## Ba2PtCdC6 (Fm-3m)
PBEsol results
mean atomic volume: 16.1 Å³ per atom

## MgCd2Hg3Se6 (P3m1), +1% [1-100] uniaxial strain
PBEsol results
strain energy: 0.282 meV/atom
longitudinal stress in uniaxial tension (+) or compression (−): 0.377 GPa

## ordered Cd0.5Hg0.5Te (P3m1)
PBE results
computed band gap: 0.00 eV

## Y3LuO6 (R3)
MACE-MPA-0 (machine-learned potential) results
Voigt–Reuss–Hill shear modulus: 64.22 GPa
polycrystalline Young's modulus (Hill): 167.1 GPa
c11: 251.2 GPa
c12: 126.9 GPa
c13: 87.49 GPa
c33: 183.5 GPa

## PdCo2IrGe2 (P-6m2)
LDA results
net magnetic moment μ: 0.28 μB per atom

## Li2VNbO6 (Amm2), on the lattice of Li2TaNbO6
PBE results
⟨dNN⟩: 1.852 Å
avg. NN distance at the V site (5 neighbors): 1.854 Å

## Bi3TaO7 (P-1)
HSE06@PBE results
computed smallest direct gap: 3.716 eV

## Ti3VO8 (Immm), +1% [010] uniaxial strain
WC results
highest spin moment of any atom: 0.697 Bohr magnetons

## Ga3Al3As2Sb4 (Cm)
r2SCAN results
min. Sb–1NN distance: 2.630 Å
longest Sb bond length in the first coordination shell: 2.690 Å

## Ge2SiN4 (Cc), -2% [010] uniaxial strain
PBEsol results
computed smallest direct gap: 2.692 eV

## chromium phosphorus tetrasulfide (C2/m), biaxial ε∥ = -2.25%, (001) plane
RPBE results
highest spin moment of any atom: 2.632 Bohr magnetons
expt.: unstrained CrPS4 (C2/m): ordered moment = 2.8 μB (for Cr, 3 K, neutron powder diffraction)

## wurtzite carborundum, +1.5% biaxial strain parallel to (0001), zero out-of-plane strain
r2SCAN results
remark: without LO-TO splitting
maximum zone-center phonon frequency (no LO-TO splitting): 828 cm^-1
expt.: unstrained SiC (3-layer polytype, F-43m): highest zone-centre phonon = 795 cm⁻¹ (Raman)

## PbSnSSe (R3m), at 1 GPa
r2SCAN results
remark: doubtful: the gap is so narrow that the bands may be crossed or inverted
computed smallest direct gap: 0.071 eV

## chromium diselenide (P-3m1), ε = +3% along [11-20], all other strain components zero
rVV10 results
⟨dNN⟩: 2.515 Å
min. Se–1NN distance: 2.515 Å
longest Se bond length in the first coordination shell: 2.534 Å

## titanium nitride fluoride (F-43m), lattice fixed to that of HfNF
PBEsol results
⟨dNN⟩: 2.209 Å
avg. NN distance at the Ti site (8 neighbors): 2.209 Å

## ordered Cd0.4Zn0.6S0.8Te0.2 (R3m)
PBE results
a-axis lattice constant: 4.055 Å
unit-cell parameter c: 50.95 Å
calculated density: 4.646 g/cm³
⟨dNN⟩: 2.448 Å

## Co3Ni2Cu3Al8 (Pmm2), at 5 GPa
r2SCAN results
DOS near EF (about ±0.4 eV): 0.303 states/eV per atom
spin polarization near EF: 9.53 %
highest spin moment of any atom: 0.682 Bohr magnetons

## Mo3Ni (Pm-3m)
PBEsol results
a-axis lattice constant: 3.826 Å
calculated density: 10.28 g/cm³
⟨dNN⟩: 2.705 Å

## macedonite (lead(II) titanate), biaxial ε∥ = +1%, (001) plane
LDA results
computed smallest direct gap: 1.769 eV

## Al3P2As (Imm2), ε = -2.25% along [001], all other strain components zero
PBEsol results
remark: without LO-TO splitting
maximum zone-center phonon frequency (no LO-TO splitting): 445 cm^-1

## ordered Sr0.5Ca0.5RuO3 (I-42m), at 12 GPa
PBEsol results
computed band gap: 0.00 eV

## Pd2HgNiO4 (C2/m)
revTPSS results
DOS near EF (about ±0.2 eV): 0.380 states/eV per atom

## Pb2SbTaO6 (Amm2)
r2SCAN results
hole effective mass (harmonic mean over directions): 0.502 mₑ

## BiSb3Te6, 2D sheet
PBE results
a-axis lattice constant: 4.323 Å
b: 24.47 Å
⟨dNN⟩: 2.871 Å
thickness t measured between outermost atomic centres: 4.205 Å